At the PBE+D3(BJ) level, Au2Ba(11-20) surface [P6/mmm] (thickness t = 12.0 Å) shows a work function of 3.25 eV.
At the PBE+D3(BJ) level, a free-standing 2D crystal of vulcanite (CuTe) (N = 3 layers) shows an energy of cleavage of 0.58 J/m².
According to HSE, BeTe3Zn2 [Imm2] has a calculated band gap of 2.75 eV.
According to GGA-PBE, a neutral O vacancy defect (3-fold site) in HfO8TiZr2 [I-42m] (24-atom simulation cell) (remark: doubtful: it relaxed to a cell whose proportions differ from the given one's by over 8%) has a calculated width of the largest electronic gap close to E_F of 2.307 eV and a calculated HOMO-LUMO energy gap ΔE_HL of 0.512 eV.
According to GGA-PBE, a film with its surfaces parallel to the (0001) planes of MgO3Sn (thickness ~10 Å, Cd replacing the outermost Mg atoms) has a nearest-neighbor distance averaged over all atoms of 2.052 Å, an out-of-plane distance between the outermost atoms of 8.176 Å and a d_NN between a substituted site and the rest of the film of 2.105 Å.
At the DFT-LDA level, Ga2SeTe [P63mc] shows a conduction-band effective mass of 0.08 m₀.
According to DFT-LDA, the (010) surface of Mg4SeTe3 [Cm] (11.3 Å film) (remark: doubtful: it includes the strain energy of another functional's geometry) has a surface energy γ of 0.43 J/m².
At the MACE-MPA-0+D3(BJ) (machine-learned potential) level, Bi5SbSeTe8 [Cm] shows a lowest zone-center optical phonon frequency (negative if imaginary) of 35.92 1/cm.
According to r²SCAN+rVV10, a free-standing 2D crystal of GaS [R-3m] (N = 2 layers) has a calculated band gap of 2.44 eV. Measurements on GaS (3-layer polytype, R-3m) find a band gap of 2.55 eV (film, room-temperature photoluminescence).
At the mBJ level, AlO9P3 [Cc] shows a hole effective mass (harmonic mean over directions) of 3.663 m₀.
At the PBE0@PBE level, In2N3Y(010) surface [Immm] (thickness t = 4.8 Å) shows a conduction band minimum below the vacuum level of 2.94 eV.
At the GGA-PBE level, P substituting for O (site 1 of 3) in GeO8Si3 [Cmmm] (site fraction 1/16) shows a total spin magnetic moment of the cell of 1 Bohr magnetons and a largest on-site spin moment of 0.915 Bohr magnetons.
According to SevenNet-0 (machine-learned potential), AlGaSb2(11-20) surface [R3m] (thickness t = 8.7 Å) has a surface energy γ of 0.40 J/m².
At the MEAM (force field) level, Co6Pd [C2/m] shows a lowest zone-center optical phonon frequency (negative if imaginary) of 114.4 1/cm.
According to DFT-LDA, Sb substituting for S (site 2 of 3) in PtSSe [P3m1] (doped with 8.33% antimony) has a DOS within ~0.4 eV of E_F of 0.254 states/eV per atom.
According to r²SCAN, Cd3SeTe2 [Cm] has a D_calc of 5.622 g/cm3, a nearest-neighbor distance averaged over all atoms of 2.734 Å, a lattice constant a of 19.73 Å, a lattice parameter b of 4.544 Å, a lattice constant c of 9.091 Å and a β (conventional cell) of 103.3 deg.
According to GGA-PBE, baddeleyite-type HfO2(010) surface (thickness t = 7.8 Å) has a conduction band minimum below the vacuum level of 1.30 eV. Experimentally, HfO2 (phase not stated) has an electron affinity of 2.7 eV.
According to GGA-PBEsol, the (100) surface of SnSiGe2 [Pmn21] (8.2 Å film, hydrogen-capped) has a calculated band gap of 1.06 eV.
According to RPBE, Sb4S3Se3 [P21/m] has a calculated band gap of 0.88 eV. Measurements on Sb4S3Se3 (alloy, Pnma) find a band gap of 1.33 eV (nanostructure, optical absorption).
According to r²SCAN+D4, PrSi2Zn3 [P6/mmm] has a magnetization M of 0.45 μB per atom.
According to optB88-vdW, Mo2Si6W [C222] has a calculated band gap of 0.00 eV.
According to PBE+D3(BJ), a free-standing 2D crystal of BiSb3Te6 [Cm] (1-layer) has a conduction band minimum below the vacuum level of 3.93 eV.
According to GGA-PBE, Cd substituting for Zn in Al3C3Zn [R3m] (doped with 14.3% cadmium) (remark: doubtful) has a DOS within ~0.4 eV of E_F of 0.389 states/eV per atom.
At the RPBE level, L12 Pt3Zn(111) surface (thickness t = 9.1 Å) (remark: doubtful: it includes the strain energy of another functional's geometry) shows a surface energy γ of 1.15 J/m².
At the DFT-LDA level, WC-type NNb(11-20) surface (thickness t = 4.4 Å) (remark: doubtful: it includes the strain energy of another functional's geometry) shows a surface energy γ of 3.69 J/m².
According to r²SCAN, Cl substituting for Se in a sheet of MoSSe (doped with 12.5% chlorine) has an out-of-plane distance between the outermost atoms of 3.366 Å, a mean distance between the dopant and its 3 nearest neighbours of 2.583 Å and a ΔA_atom/A_atom of 0.236 %.
According to GGA-PBEsol, Sc substituting for Ta in ZrTa2C3 [P-3m1] (1 in 8) has a lattice constant a of 3.195 Å, a lattice constant c of 7.844 Å, a mean distance between the dopant and its 6 nearest neighbours of 2.272 Å and an atomic volume change ΔΩ/Ω_0 of 0.621 %.
At the DFT-LDA level, SrRuO3 [I4/mcm] shows a DOS within ~0.4 eV of E_F of 0.674 states/eV per atom, a spin polarization around the Fermi energy of -9.37 % and a largest on-site spin moment of 0.711 Bohr magnetons. Measurements on SrRuO3 (Pnma) find an ordered moment of 1.4 μB (for Ru, neutron powder diffraction).
According to PET-OMat-S (machine-learned potential), Ba2MoWO8 [I-4] has a G_Hill of 22.79 GPa, a Young's modulus (Voigt–Reuss–Hill average) of 60.00 GPa, a frequency of the highest optical mode at Γ in the computed cell of 872.7 1/cm, a mixing enthalpy with respect to I41/a BaWO4 and I41/a BaMoO4 of 0.637 meV per atom, a Poisson's ratio ν_H in the Hill approximation of 0.317 and a longitudinal sound velocity v_l (polycrystalline) of 3.973 km s⁻¹.
According to DFT-LDA, CaMoO4(001) surface [I41/a] (thickness t = 5.5 Å) has a nearest-neighbor distance averaged over all atoms of 1.846 Å, an extent of the slab's atomic coordinates along the surface normal of 4.527 Å and a min. internuclear distance of 1.739 Å.
At the r²SCAN level, a neutral Ge vacancy defect (next to 4 Ge) in Ge5Si3 [P-43m] (32-atom simulation cell) shows a mean outward displacement of first-shell atoms from the defect site of -0.134 Å and a greatest distance moved by any host atom of 0.134 Å.
At the DFT-LDA level, SiSn(11-20) surface [P3m1] (6.4 Å layer with hydrogen surface passivation) shows a calculated band gap of 1.26 eV.